Calculated properties

We ran PBEsol on Al2BiP (R-3m, rhombohedral) ((0001) plane strained biaxially by +2.4%) and found that its out-of-plane strain ε_⊥ for the (0001) orientation is -2.484 %. When Co3Pt2Ni3 (Pm) (+4.5% uniaxial strain along [010], other dimensions held) is calculated with EAM (force field), the strain energy is 18.52 meV per atom and the uniaxial stress (tension positive) is 10.42 GPa. We ran MACE-MPA-0 (machine-learned potential) on Ni2PtRuSi4 (Pm, monoclinic) and found that its polycrystalline shear modulus in the Voigt-Reuss-Hill approximation is 74.48 GPa and its VRH-averaged elastic modulus E is 195.2 GPa. We ran HSE06@PBE on ordered CsI0.5Br0.5 (P4/mmm, tetragonal) and found that its computed E_g (direct) is 4.645 eV. We ran HSE06@PBE on Ge6SeTe5 (Cm, monoclinic) ((001) plane strained biaxially by +1%) and found that its computed E_g (direct) is 1.027 eV. We ran r2SCAN on C4Ge2Si5Zr (R3, rhombohedral) and found that its volume per atom is 14.0 Å³/atom. When CSi (C2/m, monoclinic) is calculated with r2SCAN, the average C-site bond length (4 nearest neighbors) is 1.801 Å. When ordered In0.5Al0.5Sb (Pmn21, orthorhombic) ((100) plane strained biaxially by +0.75%) is calculated with SevenNet-l3i5 (machine-learned potential) (remark: without LO-TO splitting), the highest phonon wavenumber at q = 0 (without LO–TO splitting) is 257 cm-1. We ran PBEsol on ordered HgS0.5Te0.5 (P3m1, trigonal) ((0001) plane strained biaxially by -2%) and found that its volume per atom is 29.2 Å³/atom. We ran GFN1-xTB (tight binding) on PbTe (P63/mmc, hexagonal) ((0001) plane strained biaxially by -4.5%) and found that its strain energy is 29.90 meV per atom and its mean in-plane stress σ_∥ (positive = tensile) is -3.587 GPa. When PbSiN2 (P3m1) (-1% biaxial strain in the (0001) plane) is calculated with r2SCAN+rVV10 (remark: doubtful), the effective mass of electrons is 0.58 mₑ. As measured, S2W (P63/mmc) has a formation enthalpy of -62 kcal/mol (298 K). We ran r2SCAN+rVV10 on S2W (Pmn21, orthorhombic) (remark: doubtful: it includes the strain energy of another functional's geometry) and found that its enthalpy of formation is -0.79 eV atom⁻¹. We ran PBEsol on WMoO6 (Pmm2) and found that its enthalpy of formation is -2.10 eV atom⁻¹. When Cd2HgS2Se (P3m1) (-0.8% biaxial strain in the (0001) plane) is calculated with HSE06@PBE, the computed E_g (direct) is 0.924 eV. We ran PET-OMat-S (machine-learned potential) on BiFe2O6Sc (R3, rhombohedral) and found that its polycrystalline shear modulus in the Voigt-Reuss-Hill approximation is 63.19 GPa, its VRH-averaged elastic modulus E is 164.4 GPa, its single-crystal elastic constant C11 is 259.7 GPa, its single-crystal elastic constant C12 is 128.9 GPa, its single-crystal elastic constant C13 is 80.82 GPa and its single-crystal elastic constant C33 is 177.0 GPa. We ran PBE on a freestanding sheet of Se2W and found that its conduction band minimum below the vacuum level is 3.54 eV. We ran GFN1-xTB (tight binding) on SiSn (P-3m1) and found that its single-crystal elastic constant C44 is 11.01 GPa. In experiments on Sb (R-3m), the shear modulus is 19 GPa and the Young's modulus is 77.9 GPa (as-cast). We ran PBE on simple cubic Sb and found that its ⟨v_F⟩ is 15.84 10⁵ m/s, its polycrystalline shear modulus in the Voigt-Reuss-Hill approximation is 25.59 GPa, its VRH-averaged elastic modulus E is 66.40 GPa, its single-crystal elastic constant C11 is 139.7 GPa, its single-crystal elastic constant C12 is 11.97 GPa and its single-crystal elastic constant C44 is 12.35 GPa. When MgHgSe10 (C2/m) is calculated with PBEsol, the mass density is 5.766 g/cc, the average nearest-neighbor distance is 2.509 Å, the unit-cell parameter a is 9.791 Å, the lattice constant b is 7.319 Å, the lattice parameter c is 8.456 Å and the cell angle beta (conventional cell) is 105.3 degrees. As measured, RuO2 (Pa-3) has a bulk modulus of 399 GPa (cubic Pa-3). When RuO2 (Pa-3) is calculated with r2SCAN, the K_0 is 312 GPa. When HfO2 (phase not stated) is measured, the band gap is 5.65 eV (300 K). We ran GW (G₀W₀@PBE) on cubic HfO2 (Fm-3m) and found that its computed E_g is 5.20 eV. We ran r2SCAN on ordered Ga1.5Al0.5AsBi (Cm, monoclinic) and found that its computed E_g is 0.00 eV. When unstrained GdPd3 (cubic AuCu3 type, Pm-3m) is measured, the saturation moment per atom is 1.75 μB (1.8 K, isothermal magnetisation). When GdPd3 (Pm-3m, cubic) ((110) plane strained biaxially by +1.6%) is calculated with PBEsol, the magnetization M is 1.78 μB per atom. When antiperovskite CTlY3 is calculated with PBEsol, the enthalpy of formation is -0.56 eV atom⁻¹. When ordered Mg0.8Zn0.2Se (I4/m, tetragonal) is calculated with PBE, the effective mass of electrons is 0.30 mₑ. When ordered ScTa0.5Nb0.5O4 (P2, monoclinic) (uniaxial strain ∥ [100]: -1.2%) is calculated with PBEsol, the effective mass of electrons is 1.94 mₑ. We ran PBE on K2PtBr4 (P4/mmm) (+2.4% biaxial strain in the (001) plane, other dimensions held) and found that its effective mass of electrons is 0.82 mₑ. In the lab, MgO3Si (enstatite, Pbca) shows a band gap of 8.8 eV (300 K, normal-incidence specular reflectance). When high-temperature clinoenstatite (MgO3Si) (C2/c, monoclinic) is calculated with HSE06@PBE, the computed E_g is 6.33 eV. We ran PBE on rutile SnO2 (P42/mnm) (+0.5% biaxial strain in the (001) plane) and found that its harmonic average of the effective mass of holes over crystal directions is 1.468 mₑ, its strain energy is 0.410 meV per atom and its mean in-plane stress σ_∥ (positive = tensile) is 1.308 GPa. We ran CHGNet 0.3.0+D3(BJ) (machine-learned potential) on Ba2Si (Fm-3m, cubic) ((001) plane strained biaxially by -0.75%) and found that its volume per atom is 39.9 Å³/atom. When K2TaNbO6 (P4/mmm) (-1.2% uniaxial strain along [001]) is calculated with PBE, the unit-cell parameter a is 4.033 Å, the lattice parameter c is 7.955 Å, the mass density is 5.750 g/cc, the average nearest-neighbor distance is 2.167 Å, the distance from niobium to the closest atom in its first coordination shell is 1.988 Å and the longest Nb–neighbour distance in the first coordination sphere is 2.017 Å. As measured, V4Zn5 (I4/mmm) has a volume of 14.22 Å³/atom (diffraction). We ran PBE on V4Zn5 (I4/mmm, tetragonal) and found that its volume per atom is 13.8 Å³/atom.